Calculations on ilmenite-type MgTiO₃ (at 7.5 gigapascals) with DFT-PBEsol yield a shear modulus (Hill average) of 96.49 GPa, a Young's modulus (Hill average) of 250.6 GPa, an elastic constant C11 of 370.4 GPa, an elastic constant C12 of 177.0 GPa and an elastic constant C13 of 123.6 GPa. With DFT-PBE, we obtain for Pt₂In₃ (P3̄m1, no. 164) (remark: doubtful: it includes the strain energy of another functional's geometry) an energy of formation of -0.46 eV/atom. Calculations on W₂IrCu (Pmm2, no. 25) (same cell size and shape as W₂IrPt) with DFT (LDA) yield a density of states within about 0.2 eV of the Fermi level of 0.673 states/eV per atom and a mean Fermi velocity of 3.924 10⁵ m/s. Calculations on Zr₂CN (R3m, no. 160) with BLYP yield a density of states within about 0.2 eV of the Fermi level of 0.426 states/eV per atom and a mean Fermi velocity of 4.172 10⁵ m/s. With DFT (r2SCAN), we obtain for TiMo₂ (I4/mmm, no. 139) (same cell size and shape as WMo₂) a density of states within about 0.2 eV of the Fermi level of 0.794 states/eV per atom, a mean Fermi velocity of 4.769 10⁵ m/s, a Drude plasma energy (mean over directions) of 6.201 eV, a Drude plasma energy (in the basal plane) of 6.872 eV, a Drude plasma energy (along c) of 4.572 eV and a resistivity times mean free path, ρλ (mean over directions) of 7.592 10⁻¹⁶ Ω m². With DFT-PBEsol, we obtain for half-Heusler TiPtGe (F4̄3m, no. 216) (at 12 gigapascals) (remark: without LO-TO splitting) a top optical phonon of 280 cm-1. With PET-OMat-S+D3(BJ) (machine-learned potential), we obtain for CaMg₂Bi₂ (P3̄m1, no. 164) a volume of 29.3 Å³/atom. When CaMg2Bi2 (P-3m1) is measured, the volume is 29.57 Å³/atom (173 K, diffraction). With DFT (LDA), we obtain for α-CsCl (Pm3̄m, no. 221) a Poisson's ratio (Hill average) of 0.261, a longitudinal speed of sound in a polycrystal of 3.147 km/s, a transverse speed of sound in a polycrystal of 1.791 km/s and an elastic Debye temperature of 187.8 K. Measurements on it find a Poisson's ratio of 0.27 (cubic, polycrystal, 293 K), a longitudinal speed of sound of 2.809 km/s (CsCl type, 298 K, Hill average from single-crystal constants, ultrasonic pulse), a transverse speed of sound of 1.586 km/s (CsCl type, 298 K, Hill average from single-crystal constants, ultrasonic pulse) and a Debye temperature of 160.5 K (CsCl type, 298 K, from elastic constants, Hill average from single-crystal constants). Calculations on InAl2NAs2 (I-4m2) (-1% biaxial strain in the (001) plane) with DFT-PBE yield a volume of 19.6 Å³/atom. With DFT-PBEsol, we obtain for SrZn₂Sb₂ (P3̄m1, no. 164) ((0001)-plane biaxial strain: +1.5%) a volume of 26.9 Å³/atom. As measured, unstrained SrZn2Sb2 (P-3m1) has a volume of 27.06 Å³/atom (diffraction). Calculations on B1 ScN with RPBE yield a density of states within about 0.2 eV of the Fermi level of 0.020 states/eV per atom. Calculations on RbO₃Br (R3m, no. 160) ((0001)-plane biaxial strain: +0.5%) with BLYP (remark: doubtful: it relaxed to a cell whose proportions differ from the given one's by over 8%) yield an energy relative to the unstrained cell of 0.100 meV/atom and a mean in-plane stress, positive in tension of 0.163 GPa. Calculations on GeO₂ (I4₁/amd, no. 141) with DFT (LDA) yield an energy relative to the rutile structure of 92.31 meV/atom. Calculations on La₂Te₂S (P3̄m1, no. 164) with DFT-PBEsol yield an elastic constant C11 of 54.37 GPa, an elastic constant C12 of 14.93 GPa, an elastic constant C13 of 11.93 GPa, an elastic constant C33 of 20.58 GPa and an elastic constant C44 of -0.19 GPa. Calculations on cubic BAs (F-43m) with HSE06@PBE yield a theoretical band gap of 1.83 eV. In the lab, it shows a band gap of 1.82 eV (zincblende). Calculations on 4H-Ag (P63/mmc) (-3% biaxial strain in the (0001) plane) with EAM (force field) yield a volume of 16.5 Å³/atom. Experiment gives unstrained Ag (P63/mmc) a volume of 18.04 Å³/atom (diffraction).